DFT results

## BaSi₂ (barium disilicide) (space group P6/mmm)
optPBE-vdW results
mean atomic volume: 26 Å³ per atom
experimental value: volume 26.87 Å³/atom (diffraction)